Simulation summary

## Pr2Mn4Si3Ge (Amm2, #38)
MS1 results
remark: doubtful
density of states N(E) averaged over approximately E_F ± 0.4 eV: 0.744 states/eV per atom
spin polarization near the Fermi level: 5.68 %
maximum local spin moment: 2.105 μ_B

## LaSF (P-6m2, #187)
DFT (PBEsol) results
total-energy difference E − E_P4/nmm: 68.52 meV per atom

## CsInBr2 (R-3m, #166)
r2SCAN meta-GGA results
lowest optical phonon frequency at Γ (imaginary shown as negative): 23.83 cm-1
average electronic part of the relative permittivity: 3.427
n_∞ (orientational average): 1.851
signed birefringence (n_ε − n_ω): -0.088

## YAgSeS (P3m1, #156), (2,2) superlattice
HISS results
calculated VBM–CBM gap: 3.23 eV

## Ca2CuO3 (Immm, #71)
DFT (PBEsol) results
volume per atom: 12.3 Å^3/atom
lab value: volume = 12.56 Å³/atom (diffraction)

## Ca2PbBr6 (C2/m, #12), ε_biax = +2.4% in the (001) plane
rVV10 results
lowest optical phonon frequency at Γ (imaginary shown as negative): 13.05 cm-1

## K2GaH5 (P4/mmm), on the lattice of K2AlH5
HSE06 hybrid DFT results
remark: without LO-TO splitting
highest phonon wavenumber at q = 0 (without LO–TO splitting): 1468 cm-1

## BFCl2 (Cmcm), at 6 GPa
RS-DDH results
calculated VBM–CBM gap: 8.03 eV